Calculated properties

Calculations on N3 Th1 Ti1 [Pbam] with DFT-r2SCAN yield a formation enthalpy of -1.59 eV atom⁻¹. With DFT-r2SCAN, we obtain for Al4 Cl16 Cs3 Rb1 [Pmn21] a formation enthalpy of -2.08 eV atom⁻¹. With r²SCANh, we obtain for Cr2 Mo2 N5 [I4/mmm] a formation enthalpy of -0.58 eV atom⁻¹. With r²SCAN+rVV10, we obtain for O1 Se3 Zr2 [P21/m] a formation enthalpy of -2.02 eV atom⁻¹. With rev-vdW-DF2, we obtain for O2 Sb1 Tl1 [P4mm] a formation enthalpy of -1.08 eV atom⁻¹. With r²SCAN+rVV10, we obtain for rhombohedral lanthanum ferrite [R-3c] a formation enthalpy of -2.85 eV atom⁻¹. Measurements on LaFeO3 (Pnma) find a formation enthalpy of -1351 kJ/mol (compiled experimental thermochemistry). Calculations on CoF3 (cobalt trifluoride) [I41/amd] with r²SCAN+rVV10 yield a formation enthalpy of -2.12 eV atom⁻¹. Experiment gives CoF3 (R-3c) a formation enthalpy of -187 kcal/mol, or -2.03 eV/atom (single crystal, 298 K). Calculations on H2 O5 V2 [C2/m] with r²SCAN+U+rVV10 yield a formation enthalpy of -1.97 eV atom⁻¹. With r²SCAN+rVV10, we obtain for Al1 O6 Os1 Pb2 [Fm-3m] a formation enthalpy of -1.74 eV atom⁻¹. Calculations on FeMoO4·H2O [C2/c] with r²SCAN+U yield a formation enthalpy of -1.59 eV atom⁻¹. Calculations on KBaBi [P-62m] with r²SCAN+rVV10 yield a formation enthalpy of -0.88 eV atom⁻¹. With r²SCAN+U, we obtain for Cr2VO5 [C2/c] a formation enthalpy of -2.37 eV atom⁻¹. Calculations on Li8 N8 U3 [I-4m2] with DFT-r2SCAN yield a formation enthalpy of -1.09 eV atom⁻¹. Calculations on RbPbF3 (rubidium lead fluoride) [Pna21] with DFT-r2SCAN yield a formation enthalpy of -2.69 eV atom⁻¹. Calculations on Li8Cu3Sb4 [P-43m] with DFT-r2SCAN yield a formation enthalpy of -0.49 eV atom⁻¹. With DFT-r2SCAN, we obtain for K4 O3 Rb2 [Cmcm] a formation enthalpy of -1.12 eV atom⁻¹. With r²SCAN+D4, we obtain for Cl3 F1 Ge1 [P21/c] a formation enthalpy of -1.49 eV atom⁻¹. With r²SCAN+rVV10, we obtain for H2 Mn1 Ni1 O4 [P-3m1] a formation enthalpy of -1.47 eV atom⁻¹. Calculations on CrP4 (chromium tetraphosphide) [C2/c] with DFT-PBE yield a formation enthalpy of -0.32 eV atom⁻¹. With r²SCAN+rVV10, we obtain for Cu2 Mg7 O10 [C2/m] a formation enthalpy of -2.37 eV atom⁻¹. With DFT-r2SCAN, we obtain for LaPdSi [P4/nmm] a formation enthalpy of -0.83 eV atom⁻¹. Calculations on K2Mn5F12 [R-3] with r²SCAN+U yield a formation enthalpy of -2.95 eV atom⁻¹. Calculations on As1 Cr1 Cu1 O5 [C2/c] with r²SCAN+U yield a formation enthalpy of -1.56 eV atom⁻¹. Calculations on Bi1 N1 O1 Th2 [P42/mmc] with r²SCANh yield a formation enthalpy of -2.42 eV atom⁻¹.